| compound | space group | case | functional | remark | result | experiment |
|---|---|---|---|---|---|---|
| Ga4In | P4/nbm | (100) surface, film thickness 5.7 Å | GGA-PBEsol | - | average nearest-neighbour interatomic distance 2.671 angstrom; slab thickness between the outermost nuclei 4.549 angstrom; closest atom–atom distance 2.589 angstrom | - |
| ZnTe | F-43m | (110) surface, film thickness 4.2 Å | HSE | - | valence band maximum below the vacuum level 5.8 eV | ionisation energy = 5.75 eV ((110) face) |
| MoWS2Se2 | P-6m2 | vanadium replacing W, substituted fraction x = 1/4 | PBE+D3(BJ) | - | a 3.214 angstrom; lattice constant c 12.34 angstrom; doped-site bond distance d_avg, averaged over the 6 nearest neighbours 2.474 angstrom; ΔV_atom/V_atom -0.509 % | - |
| GaInSe2 | R3m | Pb replacing In (PbIn), substituted fraction x = 1/7 | LDA | doubtful | net μ_spin per cell 0.440 μB; maximum site-projected spin moment 0.121 μB | - |
| Al4Se3S | P3m1 | Cd substituting for Al (site 4 of 4), 1 in 16 | r2SCAN+D3(BJ) | - | a 3.728 angstrom; lattice constant c 16.14 angstrom; doped-site bond distance d_avg, averaged over the 4 nearest neighbours 2.613 angstrom; ΔV_atom/V_atom 0.429 % | - |
| GaInSb2 | P3m1 | - | GGA-PBEsol | - | a 4.453 angstrom; lattice constant c 7.349 angstrom; mass per unit volume 5.632 g/cm^3; average nearest-neighbour interatomic distance 2.697 angstrom; closest atom–atom distance 2.657 angstrom | - |
| VHfO4 | P21 | - | PBEsol+U | - | maximum site-projected spin moment 1.034 μB | - |
| ZnO | F-43m | neutral Zn vacancy, 32-atom cell, O-rich | MACE-MPA-0+D3(BJ) (machine-learned potential) | - | E_form 1.6 eV | - |
| Fe2As | P4/nmm | Pt replacing Fe (PtFe) (12-fold site), substituted fraction x = 1/16 | r2SCAN+rVV10 | doubtful: it includes the strain energy of another functional's geometry | substitutional energy -0.1 eV | - |
| HfSiSe | P4/nmm | (100) surface, 8.9 Å film | HSE | - | theoretical band gap E_g 0.0 eV | - |
| ReMo3S6Se2 | Cm | Cl replacing S (ClS) (site 1 of 6), x_Cl = 8.33% | GFN1-xTB (tight binding) | doubtful: it relaxed to a cell whose proportions differ from the given one's by over 8% | N(E) within ~0.4 eV of E_F 0.230 states/eV per atom | - |
| alpha-Fe | - | (110) surface, film thickness 8.0 Å | CHGNet 0.3.0 (machine-learned potential) | - | surface energy 1.2 J m-2 | Fe (Im-3m): mean surface energy = 2 J/m² |